Calculated properties

## zinc blende gallium arsenide
DFT (LDA) results
volume: 22 Å³ per atom
observed: volume 22.59 Å³/atom (diffraction)